Q: What does DFT-r2SCAN give for sodium replacing barium in rhombohedral BaTiO<sub>3</sub> in R3m, #160 (sublattice concentration 1/9)?
A: The lattice parameter a is 5.658 angstrom, the cell length c is 6.962 angstrom, the average distance from the dopant site to its 12 nearest neighbors is 2.839 angstrom and the volumetric strain based on volume per atom is -1.217 %.

Q: What does SevenNet-0 (machine-learned potential) give for the (110) surface of Rh4Co in I4/m (8.3 Å film)?
A: The surface energy γ is 2.13 J/m².

Q: What does DFT-PBEsol give for a (110)-oriented film of MgCo<sub>3</sub>Al<sub>2</sub> (thickness t ≈ 8 Å)?
A: The total magnetic moment per atom is 0.26 μB per atom.

Task: estimate the DFT-PBEsol result for a (100) slab of Li<sub>2</sub>HgSiSe<sub>4</sub> in I-42m, #121 (5.7 Å thick).
Answer: calculated band gap 1.22 eV

Q: What does MACE-MPA-0 (machine-learned potential) give for YNi2Ga in R-3m?
A: The V/N is 17.1 Å³ per atom.

Q: What does DFT-r2SCAN give for zinc replacing rhodium in MgFeRhPt in F-43m, #216 (sublattice concentration 1/8)?
A: The lattice parameter a is 6.123 angstrom, the average distance from the dopant site to its 8 nearest neighbors is 2.671 angstrom and the volumetric strain based on volume per atom is 0.413 %.

Q: What does SevenNet-0 (machine-learned potential) give for CO<sub>2</sub> in C2, #5?
A: The V/N is 9.5 Å³ per atom.
In experiments on CO2 (Pa-3), the volume is 14.82 Å³/atom (150 K, diffraction).

Task: estimate the DFT-r2SCAN result for V<sub>2</sub>GaC in R-3m, #166.
Answer: V/N 11.9 Å³ per atom